A freestanding sheet of 3R-niobium(IV) sulfide (number of layers: 2) was studied in r2SCAN+D3(BJ), where its computed band gap equals 0.00 eV. Experimentally, bulk NbS2 (P63/mmc) has a band gap of 0 eV (a metal, no gap).